Simulation summary

a tetragonal TiNbO4(100) slab (space group No. 119) (3.9-Å-thick slab) was studied in WC (remark: doubtful: it includes the strain energy of another functional's geometry), where its surface energy equals 0.63 J/m².

Within PBE, Al4P2AsSb (space group Cm) (remark: doubtful) is found to have a mean electron effective mass of 0.34 electron masses.

Within PET-OMAD-S (machine-learned potential), Ti2AuCu (space group P4mm) (remark: without LO-TO splitting) is found to have a highest zone-center phonon frequency of 294 cm⁻¹.

a trigonal CaBe2As2(11-20) slab (space group No. 164) (11.4-Å-thick slab) was studied in optB86b-vdW, where its electron affinity equals 3.02 eV.

Within LDA, a two-dimensional crystal of trigonal InGaSe2 (space group No. 164) (2-layer slab) is found to have an electron affinity of 4.98 eV.

Within PBEsol, hexagonal KHgSb (space group No. 194) is found to have a calculated band gap of 0.00 eV. Experiment gives it a band gap of 0.2 eV (roughly, an indirect gap, at 10 K, by angle-resolved photoemission, on a single crystal).

Within MACE-MPA-0 (machine-learned potential), tetragonal Mn2IrAu (space group No. 123) (remark: not the ground state) is found to have a formation energy of -0.09 eV per atom.

a trigonal CuInO2(11-20) slab (space group No. 156) (5.1-Å-thick slab) was studied in PBEsol, where its work function equals 4.74 eV.

Within PBEsol, the (110) surface of TaWMo (space group I4mm) (4.5 Å film) is found to have a calculated band gap of 0.00 eV.

a monoclinic MnFe2CoNi2(001) slab (space group No. 10) (12.2-Å-thick slab) was studied in PBE, where its surface energy equals 1.84 J/m².

Within PBE, the point defect Ge_Al in tetragonal Al2PSb (space group No. 115) (on 1 of 16 sublattice sites) (remark: doubtful: the moment doesn't fit the electron count, so bands are partly filled on this k-mesh) is found to have a net spin moment of the cell of 0.856 μB and a largest spin moment on one atom of 0.077 μB.

trigonal Ge2SiC (space group No. 156) was studied in PBE+D3(BJ) (remark: doubtful: it includes the strain energy of another functional's geometry), where its formation energy equals 0.53 eV per atom.

Within r²SCAN, a CsCl-type KI(110) slab (12.3-Å-thick slab) is found to have an ionization potential of 5.28 eV. When KI (Fm-3m) is measured, the ionisation energy is 7.19 eV (photoelectric threshold).

Within r²SCAN, the neutral point defect V_Sb (4-fold site) in tetragonal LaPd2Sb2 (space group No. 129) (periodic cell with 30 atoms) is found to have a density of states within about 0.4 eV of the Fermi level of 0.430 states/eV per atom.

Within rev-vdW-DF2, a neutral Ba vacancy in Ba2SrTi3O9 (space group Pm) (30-atom cell) (remark: doubtful: the moment doesn't fit the electron count, so bands are partly filled on this k-mesh) is found to have a calculated widest gap near the Fermi level of 2.116 eV and a calculated gap between filled and empty levels of 0.000 eV.

a trigonal SnGe2SSe2(11-20) slab (space group No. 156) (7.9-Å-thick slab) was studied in PBEsol, where its surface energy equals 0.30 J/m².